Computed values

hybrid DFT (HSE06) gives NbCoSi in F$\bar{4}$3m (+4.5% uniaxial deformation along [111]) a theoretical energy band gap of 1.50 eV.
GW (G0W0@r²SCAN) predicts that Cu$_{2}$Ga$_{4}$As$_{2}$Se$_{3}$S in C2 has a theoretical energy band gap of 0.53 eV.
DD-r²SCANH gives KRhO$_{2}$ in R3m a theoretical energy band gap of 3.35 eV.
DFT (r2SCAN) gives NiO in R-3m (-0.75% uniaxial strain along [11-20]) a theoretical energy band gap of 2.36 eV. Experiment gives unstrained NiO (R-3m) a band gap of 4.0 eV (powder, O K-edge x-ray emission and absorption).
DFT (r2SCAN) gives K$_{2}$AcLaSe$_{4}$ in P2/m (with the lattice vectors of K$_{2}$AcLaS$_{4}$) a theoretical energy band gap of 2.52 eV.
DD-RSH-CAM+SOC gives Cs$_{2}$KZrOH$_{5}$ in I4mm (-0.5% uniaxial deformation along [100]) a theoretical energy band gap of 4.71 eV.
HISS gives Ta$_{2}$MoWC$_{2}$ in P3m1 a theoretical energy band gap of 0.00 eV.
r²SCAN50 gives Li$_{2}$InAlSe$_{2}$S$_{2}$ in C2 a theoretical energy band gap of 5.59 eV.